Simulation summary

PdCoSi4 (P4/mmm, No. 123) | LDA | calculated band gap: 0.00 eV
ZrLaNO2 (Pmma, No. 51) | r2SCAN | calculated band gap: 1.74 eV [experimental value: ZrLaNO2 (Pnma): band gap 2.8 eV]
α-SnSe (Pnma), +2.25% uniaxial strain along [010], other dimensions held | PBE0@PBE (remark: doubtful: the k-points may have missed a band edge, or a crossing of bands) | calculated band gap: 1.81 eV [experimental value: unstrained SnSe (orthorhombic layered (GeS type), Pnma): band gap 0.8 eV (single crystal, 300 K, optical reflectance)]
molybdenum ditelluride, atomically thin sheet, uniaxial strain of -1.6% in the sheet plane, transverse to the shortest primitive vector | HSE06@PBE | calculated band gap: 1.64 eV
Ni3PdGeSi3 (Pm, No. 6), +1% uniaxial strain parallel to [010] | PBE | calculated band gap: 0.00 eV
FeNi3 (R-3m, No. 166), under 6 GPa pressure | PBEsol | calculated band gap: 0.00 eV
wurtzite ZnSe (P63mc), +1% uniaxial strain along [0001] | GW (G0W0@PBE) | calculated band gap: 2.38 eV [experimental value: unstrained ZnSe (wurtzite, P63mc): band gap 2.8 eV]
ordered GeS0.5Se0.5, atomically thin sheet, biaxial strain ε_∥ = -1.2% | revTPSS | calculated band gap: 1.23 eV